DFT-PBE gives YB2C2 (space group P4/mbm) a lattice constant a of 5.351 Å and a lattice constant c of 3.575 Å. When YB2C2 (P4/mbm) is measured, a = 5.351, c = 3.561 Å (powder X-ray diffraction).

DFT-PBEsol predicts that a Cd-on-Cu substitution in LiYCu4 (space group F-43m) (1 in every 16 substituted) has a lattice constant a of 7.122 Å, a mean distance from the doped site to its 6 nearest neighbours of 2.604 Å and a change in volume per atom of 3.138 %.

DFT (r2SCAN) gives a Nb-on-Zr substitution in ZrSi2 (space group C2/c) (1 in every 10 substituted) a lattice constant a of 3.675 Å, a lattice constant b of 14.78 Å, a lattice constant c of 3.657 Å, a mean distance from the doped site to its 10 nearest neighbours of 2.769 Å and a change in volume per atom of -1.185 %.

DFT (LDA) gives a Hf-on-Nb substitution in TaNbC2 (space group R-3m) (1 in every 7 substituted) a lattice constant a of 3.137 Å, a lattice constant c of 15.37 Å, a mean distance from the doped site to its 6 nearest neighbours of 2.242 Å and a change in volume per atom of 0.625 %.

DFT-PBE gives MgZnGeO4 (space group I212121) a lattice constant a of 6.784 Å, a lattice constant b of 7.136 Å and a lattice constant c of 7.271 Å.

DFT-PBE gives P substituting for C (site 4 of 6) in TaSiC2 (space group P3m1) (1 in 18) a lattice constant a of 3.238 Å, a lattice constant c of 16.81 Å, a mean distance from the doped site to its 4 nearest neighbours of 2.323 Å and a change in volume per atom of 2.248 %.

DFT-PBEsol gives an Al-on-Si substitution (site 1 of 2) in Ge2Si (space group P3m1) (in-plane biaxial strain of +4.5%, (0001) orientation (pseudocubic {111}), 1-in-8 substitution) a lattice constant a of 4.138 Å, a lattice constant c of 9.537 Å, a mean distance from the doped site to its 4 nearest neighbours of 2.502 Å and a change in volume per atom of 0.406 %.

DFT-PBE gives LaNiZnSi (space group Cmmm) a lattice constant a of 4.160 Å, a lattice constant b of 16.94 Å, a lattice constant c of 4.336 Å, a density of 6.327 g/cm³, a mean distance to the nearest neighbour of 2.555 Å and a shortest distance between two atoms of 2.291 Å.

DFT-PBE predicts that a Br-on-S substitution (next to 4 Zn) in CdZnSSe (space group P3m1) (12.5% Br-doped) has a lattice constant a of 4.159 Å, a lattice constant c of 13.69 Å, a mean distance from the doped site to its 4 nearest neighbours of 2.788 Å and a change in volume per atom of 3.363 %.

DFT (r2SCAN) predicts that MgScGaO4 (space group R3m) has a lattice constant a of 3.305 Å, a lattice constant c of 25.05 Å, a density of 4.268 g/cm³, a mean distance to the nearest neighbour of 1.972 Å and a shortest distance between two atoms of 1.909 Å.

DFT-PBE predicts that Fe2SbAsS2 (space group Pc) has a lattice constant a of 5.913 Å, a lattice constant b of 5.816 Å, a lattice constant c of 5.916 Å, a density of 6.568 g/cm³, a mean distance to the nearest neighbour of 2.288 Å and a β of the conventional cell of 112.2 °.

DFT (r2SCAN) predicts that a S-on-N substitution in Nb2CN (space group Imm2) (1 in every 8 substituted) has a lattice constant a of 3.029 Å, a lattice constant b of 5.783 Å, a lattice constant c of 5.244 Å, a mean distance from the doped site to its 6 nearest neighbours of 2.386 Å and a change in volume per atom of 2.723 %.

r²SCAN+D3(BJ) gives an I-on-Se substitution in SnSSe (space group P2/m) (1 in every 8 substituted) a lattice constant a of 6.295 Å, a lattice constant b of 3.754 Å, a lattice constant c of 6.533 Å, a mean distance from the doped site to its 3 nearest neighbours of 3.037 Å and a change in volume per atom of 4.098 %.

DFT-PBEsol predicts that Pt3PdSi2 (space group Amm2) has a lattice constant a of 7.168 Å, a lattice constant b of 11.15 Å and a lattice constant c of 6.431 Å.

DFT (LDA) predicts that a Ti-on-Al substitution (next to 4 P) in Al3P2As (space group I-4m2) (1 in every 15 substituted) has a lattice constant a of 3.902 Å, a lattice constant c of 16.49 Å, a mean distance from the doped site to its 4 nearest neighbours of 2.401 Å and a change in volume per atom of 0.501 %.

PBE+D3(BJ) predicts that a Bi-on-Sn substitution (next to 6 Se) in Sn2SSe3 (space group P3m1) (25% Bi-doped) has a lattice constant a of 3.824 Å, a lattice constant c of 11.88 Å, a mean distance from the doped site to its 6 nearest neighbours of 2.852 Å and a change in volume per atom of 1.118 %.

DFT-PBE predicts that S substituting for N in delta′-NbN (space group P63/mmc) (1 in 18) has a lattice constant a of 3.007 Å, a lattice constant c of 5.622 Å, a mean distance from the doped site to its 6 nearest neighbours of 2.356 Å and a change in volume per atom of 2.707 %.

DFT-PBEsol gives a F-on-O substitution in cubic ReO3 (1 in every 24 substituted) a lattice constant a of 3.775 Å, a mean distance from the doped site to its 2 nearest neighbours of 1.992 Å and a change in volume per atom of 0.610 %.

DFT-PBEsol gives a Sn-on-In substitution (site 1 of 2) in ScIn2Al3N6 (space group P3m1) (1 in every 6 substituted) a lattice constant a of 3.281 Å, a lattice constant c of 16.39 Å, a mean distance from the doped site to its 4 nearest neighbours of 2.058 Å and a change in volume per atom of -0.024 %.

DFT-PBEsol gives HfZr3O8 (space group P-42m) a lattice constant a of 5.063 Å and a lattice constant c of 5.169 Å.

DFT-PBEsol predicts that RbCeOSe (space group Pmm2) ((001) biaxial strain ε∥ = +1.2%, ordered-cell indexing) has a lattice constant a of 4.001 Å, a lattice constant b of 5.483 Å and a lattice constant c of 5.587 Å.

DFT-PBEsol gives Al3GaP4 (space group P-43m) a lattice constant a of 5.464 Å.

DFT-PBEsol gives Sc4AlN5 (space group I4/mmm) a lattice constant a of 3.127 Å, a lattice constant c of 21.91 Å, a density of 4.292 g/cm³, a mean distance to the nearest neighbour of 2.136 Å and a shortest distance between two atoms of 2.065 Å.

DFT-PBE predicts that Ga2CS (space group P3m1) (under +2% of biaxial strain in the (0001) plane (on the ordered crystal's own axes)) has a lattice constant a of 3.607 Å and a lattice constant c of 6.184 Å.

DFT-PBE predicts that TaVC (space group P3m1) has a lattice constant a of 3.025 Å and a lattice constant c of 4.743 Å.

DFT-PBEsol gives Sb substituting for Te in Zn6S4SeTe (space group P3m1) (1 in 4) a lattice constant a of 3.886 Å, a lattice constant c of 19.31 Å, a mean distance from the doped site to its 4 nearest neighbours of 2.532 Å and a change in volume per atom of -0.495 %.

DFT-PBEsol gives an O-on-H substitution in SrCaH4 (space group P4/mmm) (12.5% O-doped) a lattice constant a of 3.966 Å, a lattice constant c of 5.573 Å, a mean distance from the doped site to its 10 nearest neighbours of 2.624 Å and a change in volume per atom of 0.578 %.

DFT-PBE gives TiW5 (space group Cmmm) a lattice constant a of 3.176 Å, a lattice constant b of 13.48 Å, a lattice constant c of 4.498 Å, a density of 16.67 g/cm³, a mean distance to the nearest neighbour of 2.723 Å and a shortest distance between two atoms of 2.697 Å.

DFT-PBE predicts that an In-on-Sn substitution in SnSi4C5 (space group I-4m2) (1 in every 5 substituted) has a lattice constant a of 3.176 Å, a lattice constant c of 22.88 Å, a mean distance from the doped site to its 4 nearest neighbours of 2.182 Å and a change in volume per atom of 0.073 %.

DFT (r2SCAN) predicts that an O-on-N substitution (site 6 of 8) in Zn4Si3GeN8 (space group P1) (1 in every 16 substituted) has a lattice constant a of 5.097 Å, a lattice constant b of 5.306 Å, a lattice constant c of 6.347 Å, a mean distance from the doped site to its 2 nearest neighbours of 1.733 Å and a change in volume per atom of 1.641 %.

DFT-PBEsol gives wurtzite ZnTe a lattice constant a of 4.278 Å, a lattice constant c of 7.045 Å, a density of 5.740 g/cm³, a mean distance to the nearest neighbour of 2.626 Å and a shortest distance between two atoms of 2.626 Å. In experiments on it, a = 4.31, c = 7.09 Å (hexagonal high-temperature form, high-temperature form, above 430 C). In experiments on ZnTe (F-43m), the density is 5.636 g/cm³ (300 K).

DFT-PBE predicts that a Si-on-As substitution (site 4 of 4) in Ga2NAs (space group Cm) (25% Si-doped) has a lattice constant a of 13.12 Å, a lattice constant b of 3.500 Å, a lattice constant c of 12.78 Å, a mean distance from the doped site to its 4 nearest neighbours of 2.417 Å and a change in volume per atom of -1.760 %.